We ran DFT (PBE) on C<sub>2</sub>SiZr (space group P6<sub>3</sub>mc, no. 186) and found that its cell volume per atom is 13.5 Å^3/atom.

We ran DFT (PBEsol) on Al2InGa3N3As3 (space group P31m) and found that its cell volume per atom is 16.9 Å^3/atom.

We ran r2SCAN meta-GGA on cobalt platinum nickel silicide (CoPt<sub>2</sub>NiSi<sub>4</sub>) (space group Pm, no. 6) and found that its cell volume per atom is 13.3 Å^3/atom.

When Si (at a pressure of 3 GPa) is calculated with CHGNet 0.3.0 (machine-learned potential), the cell volume per atom is 19.9 Å^3/atom. Measurements on Si (Fd-3m) at ambient pressure find a volume of 20.02 Å³/atom (298 K, diffraction).

When Hf<sub>2</sub>S<sub>5</sub>Se<sub>3</sub>Sn<sub>2</sub> (space group Pm, no. 6) is calculated with rev-vdW-DF2, the cell volume per atom is 24.0 Å^3/atom.

We ran rigid-ion Morse (force field) on theta-Al<sub>2</sub>O<sub>3</sub> and found that its cell volume per atom is 8.9 Å^3/atom. Measurements on Al2O3 (C2/m) find a volume of 9.37 Å³/atom (diffraction).

We ran r2SCAN meta-GGA on CuAu-ordered Ga<sub>0.5</sub>In<sub>0.5</sub>Sb (at a pressure of 1.5 GPa) and found that its cell volume per atom is 31.1 Å^3/atom.

We ran GFN1-xTB (tight binding) on ordered In<sub>0.5</sub>Ga<sub>0.5</sub>P (space group P3m1, no. 156) (biaxial ε<sub>∥</sub> = +1.2%, (0001) plane) and found that its cell volume per atom is 24.5 Å^3/atom.

When CMoNNb (space group P3m1, no. 156) is calculated with MACE-MPA-0 (machine-learned potential), the cell volume per atom is 10.8 Å^3/atom.

We ran r2SCAN meta-GGA on thallium selenide (TlSe) (space group P6<sub>3</sub>/mmc, no. 194) (biaxial ε<sub>∥</sub> = +0.5%, (0001) plane) and found that its cell volume per atom is 33.5 Å^3/atom. Experimentally, unstrained TlSe (I4/mcm) has a volume of 28.02 Å³/atom (diffraction).

We ran EAM (force field) on WMo3 (space group R-3m) (+2.4% uniaxial strain along [1-100]) and found that its cell volume per atom is 15.9 Å^3/atom.

When thallium scandium titanium sulfide (TlScTi<sub>2</sub>S<sub>6</sub>) (space group Pmm2, no. 25) is calculated with DFT (PBEsol), the cell volume per atom is 21.1 Å^3/atom.